DFT results

Compound, Symmetry, Case, Theory, Remark, Volume per atom [Å^3/atom], lab value
triclinic Hf2SnSiO8, P-1, +1% biaxial strain in the (010) plane, PET-OMat-S+D3(BJ) (machine-learned potential), -, 11.4, -
perovskite EuTiO3, Pm-3m, +0.5% biaxial strain in the (001) plane, PBEsol, -, 11.8, unstrained EuTiO3 (Pm-3m): volume = 11.91 Å³/atom (diffraction)
monoclinic Dy2Mn4NiSi4 (dysprosium manganese nickel silicide), C2/m, -, PBE, -, 15.4, -
trigonal In3P2Sb, P3m1, -, revPBE+D3(BJ), -, 28.5, -
Cd2Zn2S3Se, R3m, +3% uniaxial strain along [0001], PBEsol, -, 22.9, -
tetragonal HfZrTi2O8 (hafnium zirconium titanium oxide), P-4m2, -0.8% biaxial strain in the (110) plane, AM05, -, 12.7, -
orthorhombic MgSiN2, -, -, PET-OMAD-S (machine-learned potential), -, 10.7, -
PdNiGe, P3m1, -, PBEsol, doubtful: it relaxed to a cell whose proportions differ from the given one's by over 8%, 13.3, -
wurtzite ZnS, P63mc, +2% biaxial strain in the (10-10) plane, PBE, -, 20.7, unstrained ZnS (P63mc): volume = 19.81 Å³/atom (diffraction)
orthorhombic Cs2Nb2I3Br3, Amm2, -0.5% biaxial strain in the (001) plane, LDA, -, 32.2, -
hexagonal WC, P-6m2, +1.5% biaxial strain in the (0001) plane, PBEsol, -, 10.6, "unstrained WC (P-6m2): volume = 10.38 Å³/atom (300 K, diffraction)"
rhombohedral Hf6TaC4N3, R3m, -, r2SCAN, -, 12.0, -